First-principles data

cubic zirconium oxysulfide, substitutional Cl impurity at the O site (Cl_O), 1 in 8 / SevenNet-0 (machine-learned potential) / ΔE_sub: 3.4 eV
(110)-oriented Ta3Mo3N4 surface (P4mm), 6.5 Å film / r²SCAN (remark: doubtful: it includes the strain energy of another functional's geometry) / surface energy σ: 2.4 J m-2
SnSi4C3Ge2 (P3m1), neutral Sn-on-C antisite (site 2 of 3), 30-atom cell / PBEsol / average outward relaxation of the first-neighbor shell around the defect: 0.470 angstrom / maximum atomic displacement in the host lattice: 0.682 angstrom
SiSn (F-43m), (110) surface, 8.5 Å film, hydrogen-capped / PET-OMAD-S (machine-learned potential) / surface energy γ relative to the bulk crystal and gas-phase H2: 0.304 J m-2
AlGa3SbAs3 (R3m) / PBE / density ρ: 4.771 g cm⁻³ / mean nearest-neighbour distance: 2.526 angstrom / cell parameter a: 8.306 angstrom / lattice parameter c: 10.18 angstrom / mean interatomic distance between aluminum and its 4 nearest neighbouring atoms: 2.536 angstrom / mean interatomic distance between gallium and its 4 nearest neighbouring atoms: 2.548 angstrom
Cu (copper), (110)-oriented film, about 9 Å thick, with Ni for the outermost Cu / LDA / calculated bandgap energy: 0.0 eV
ZnS, (10-10) film, about 10 Å thick / HSE06 / ionisation energy: 6.6 eV
Li2ScBiS4 (C2/m) / PBE / cell parameter a: 12.51 angstrom / b: 3.814 angstrom / lattice parameter c: 6.797 angstrom / density ρ: 4.104 g cm⁻³ / mean nearest-neighbour distance: 2.635 angstrom / cell angle beta (conventional cell): 98.86 °
BaCu2PAs (I4mm), Si substituting for As, 1 in 5 / PBEsol / D(E) averaged from about 0.4 eV below to about 0.4 eV above EF: 0.399 states/eV per atom
Ta2WCN2 (Amm2) / PBE / bulk modulus K: 313 GPa
Ti3CN2 (C2/m) / PET-MAD-S 1.6 (machine-learned potential) / heat of formation: -1.7 eV/atom
(010)-oriented TaTiO4 surface (Cmmm), 3.4 Å film / LDA / net magnetization: 0.2 μB/atom
(11-20)-oriented CuPt-ordered InP0.5As0.5 surface (R3m), 4.2 Å film / revPBE / ionisation energy: 5.1 eV
Rb2SnI6 (rubidium hexaiodostannate) (Fm-3m) / r²SCAN / atomic volume: 45 Å3/atom [lab value: volume = 43.36 Å³/atom (diffraction)]
Y3Ni2PdAl3 (P-6) / PBE / atomic volume: 19 Å3/atom
InAlSe3 (R3c), neutral Al monovacancy (V_Al), 30-atom cell, from the pure elements / PET-OMAD-S (machine-learned potential) / formation energy E_f: 3.8 eV
NaCdGa2 (Fm-3m) / PBE / density ρ: 5.368 g cm⁻³ / mean nearest-neighbour distance: 3.022 angstrom / cell parameter a: 6.980 angstrom / mean interatomic distance between cadmium and its 8 nearest neighbouring atoms: 3.022 angstrom / mean interatomic distance between gallium and its 8 nearest neighbouring atoms: 3.022 angstrom
ordered Ge0.75Si0.25O2 (C2/m), neutral Si monovacancy (V_Si), 48-atom cell / PBEsol (remark: doubtful: the moment doesn't fit the electron count, so bands are partly filled on this k-mesh) / calculated largest energy gap near the Fermi level: 2.288 eV / calculated electronic gap between occupied and empty levels: 0.000 eV
(010)-oriented TiTaAl4 surface (Amm2), 3.9 Å film / SevenNet-l3i5 (machine-learned potential) / surface energy σ: 1.6 J m-2
HfCoNiSi2 (I-4m2), neutral Co monovacancy (V_Co), 25-atom cell / PBEsol / D(E) averaged from about 0.4 eV below to about 0.4 eV above EF: 0.585 states/eV per atom / net μ_spin per cell: 0.006 μ_B / highest spin magnetic moment among all atomic sites: 0.001 μ_B
Ti3S5Se, neutral S vacancy (site 2 of 5) in a sheet, 27-atom cell / PBEsol (remark: doubtful) / work function: 5.4 eV
HCdOCl (P63mc), neutral Cd monovacancy (V_Cd), 32-atom cell / PBEsol / net μ_spin per cell: 2 μ_B / highest spin magnetic moment among all atomic sites: 0.156 μ_B
TiTa3Al2C2 (P3m1) / TPSS / D(E) averaged from about 0.4 eV below to about 0.4 eV above EF: 0.327 states/eV per atom
ordered Hf0.75Zr0.25O2 (P-4m2), substitutional Ta impurity at the Hf site (Ta_Hf) (site 2 of 2), 1 in 12 / r²SCAN (remark: doubtful: it includes the strain energy of another functional's geometry) / ΔE_sub: 3.5 eV
VFe (Pm-3m), (110) surface, 12.0 Å film / PBEsol / net magnetization: 0.2 μB/atom
ZrMoS4 (Pmmn), 2D slab, 2 layers / PBE+D3(BJ) / work function: 6.1 eV
(110)-oriented AgPb surface (Pm-3m), 10.4 Å film / PBE / D(E) averaged from about 0.2 eV below to about 0.2 eV above EF: 0.516 states/eV per atom
(110)-oriented cubic cesium hexafluoroaluminate surface (Fm-3m), 9.8 Å film / r²SCAN+rVV10 / ionisation energy: 7.0 eV
(010)-oriented CoFe surface (Amm2), 4.0 Å film / PBE / work function: 4.7 eV
HfSe2, sheet, under +1% of biaxial strain in its plane / PBEsol / cell parameter a: 3.746 angstrom / distance between the outermost atomic planes: 3.117 angstrom
(11-20)-oriented CrFeTe2 surface (P-3m1), 6.0 Å film / PBEsol / work function: 4.4 eV
Au (Im-3m), (111) surface, 9.4 Å film / PBEsol / mean nearest-neighbour distance: 2.714 angstrom / geometric slab thickness excluding atomic radii: 8.016 angstrom / shortest interatomic distance: 2.667 angstrom